DFT results

Task: estimate the r2SCAN result for Ca3 Nb2 O8 (C2/m).
Answer: lowest optical phonon at the zone centre (negative if imaginary) 35.37 cm⁻¹, mean electronic relative permittivity 3.456 and long-wavelength refractive index (mean over directions) 1.859

Task: estimate the LDA result for Al2BP3 (Imm2) (+1.5% biaxial strain in the (001) plane).
Answer: volume 17.2 Å³ per atom

Task: estimate the PBEsol result for Cu2 Ru1 Ti6 Zn3 (Cmmm).
Answer: bulk modulus 145 GPa

Q: What does SOGGA give for In2Si2O7 (C2/m) (-1% uniaxial strain along [001])?
A: The volume is 12.0 Å³ per atom.
Experiment gives unstrained In2Si2O7 (C2/m) a volume of 11.89 Å³/atom (300 K, diffraction).